First-principles data

Within vdW-DF, CaHfAu8Sb4 (C2/m) is found to have a formation energy of -0.09 eV per atom. RuCoNiSi6 (P3m1) was studied in PET-OMat-S (machine-learned potential), where its volume equals 13.8 Å³ per atom. DyFeCo4 (P-6m2) ((0001) biaxial strain, ε_∥ = +1%, ε_⊥ = 0) was studied in PBEsol, where its mean distance to the nearest neighbour equals 2.474 Å, its shortest distance from Co to its first shell of neighbours equals 2.404 Å and its longest distance from Co to its first shell of neighbours equals 2.452 Å. Within SevenNet-0 (machine-learned potential), LiAgF2 (P4/mmm) is found to have an elastic constant C44 of 14.38 GPa, a Poisson's ratio (Hill average) of 0.411, a longitudinal speed of sound in a polycrystal of 3.818 km/s, a transverse speed of sound in a polycrystal of 1.484 km/s and an elastic Debye temperature of 209.2 K. ZrCd2 (I4/mmm) (ε_biax = +3% in the (001) plane) was studied in PBE (remark: without LO-TO splitting), where its highest zone-center phonon equals 141 cm⁻¹. Within PBE+U, Na2Fe2F7 (Imm2) is found to have a largest spin moment on one atom of 4.420 μB. Ba3SrSi8 (R32) was studied in PBEsol, where its lattice constant a equals 9.341 Å, its lattice constant c equals 11.52 Å, its density equals 4.146 g/cm³, its mean distance to the nearest neighbour equals 2.709 Å, its shortest distance from Sr to its first shell of neighbours equals 3.288 Å and its longest distance from Sr to its first shell of neighbours equals 3.323 Å. CuBiOTe (P4/nmm) (ε_biax = -1% in the (100) plane) was studied in PBEsol, where its volume equals 18.8 Å³ per atom. Within GLLB-SC, Zn2SSe (P3m1) is found to have a computed band gap of 2.91 eV. Within GLLB-SC, corundum-type In2O3 is found to have a computed band gap of 2.71 eV. When it is measured, the optical gap is 3.08 eV (rhombohedral (corundum-type), from the matched diffraction card and hexagonal indexing, powder, UV-visible absorption). Within PBE+U, EuSc2Se4 (Pnma) is found to have a formation energy of -2.09 eV per atom. Within PBE, cubic NbC is found to have a density of states within about 0.2 eV of the Fermi level of 0.362 states/eV per atom, a mean Fermi velocity of 8.187 10⁵ m/s, a shear modulus (Hill average) of 201.5 GPa, a Young's modulus (Hill average) of 494.3 GPa, an elastic constant C11 of 657.9 GPa and an elastic constant C12 of 123.1 GPa. In experiments on it, the shear modulus is 188 GPa (B1, 300 K), the Young's modulus is 580 GPa, the C11 is 620 GPa (rock salt, single crystal) and the C12 is 200 GPa (rock salt, single crystal). Within MACE-MPA-0 (machine-learned potential), Cu2AgSn (Fm-3m) is found to have a volume of 16.1 Å³ per atom. HfSi2N4 (I-42d) (at the lattice parameters of GeSi2N4) was studied in PBE, where its computed band gap equals 2.76 eV. FeAl2F9 (P-3m1) ((0001) biaxial strain, ε_∥ = +2%, ε_⊥ = 0) was studied in LDA, where its largest spin moment on one atom equals 4.315 μB. A nanosheet of SnSb2Te4 (isotropic in-plane strain of -0.8%) was studied in HSE06, where its electron affinity equals 4.16 eV.